DFT results

| compound | symmetry | system | theory | V/N [Å³/atom] | measured |
|---|---|---|---|---|---|
| zinc-blende PbSe | - | - | GFN1-xTB (tight binding) | 37 | PbSe (Fm-3m): volume 28.45 Å³/atom (120 K, diffraction) |
| In7GaAs8 | Pm | - | LDA | 27 | - |
| In₄PAs₃ | P-4m2 | - | AM05 | 28 | - |
| InAlAsSb | P3m1 | - | r2SCAN | 29 | - |
| HoNi₄Ge₁₂ | Im-3 | - | PBE | 17 | - |
| MnNbAs₂ | P-3m1 | - | PBE | 17 | - |
| B₄N₃P | Imm2 | - | GFN1-xTB (tight binding) | 10 | - |
| Zr₃GeO₈ | Amm2 | - | rigid-ion Morse (force field) | 11 | Zr3GeO8 (I-42m): volume 10.91 Å³/atom (diffraction) |
| lonsdaleite (C) | P63/mmc | +2% biaxial strain in the (0001) plane | PBE | 6 | unstrained C (P63/mmc): volume 5.56 Å³/atom (diffraction) |
| SrCaAl₂O₆ | P4/mmm | +0.75% uniaxial strain along [001] | MACE-MPA-0 (machine-learned potential) | 11 | - |
| β-Pt₂Si | - | -2.4% biaxial strain in the (0001) plane | PW91 | 15 | unstrained Pt2Si (I4/mmm): volume 15.49 Å³/atom (diffraction) |
| rutile GeO₂ | - | - | TPSS | 10 | volume 9.20 Å³/atom (diffraction) |
| TaNbO5 | Pm | -1% uniaxial strain along [100] | PET-MAD-S 1.6 (machine-learned potential) | 14 | - |
| TaNbRu2 | I4/mmm | at 2.5 GPa | PBE | 16 | - |
| InAlN₂ | P3m1 | -0.75% uniaxial strain along [0001] | PBEsol | 13 | - |
| In3GaSe3S | P3m1 | -3% biaxial strain in the (0001) plane | r2SCAN+rVV10 | 26 | - |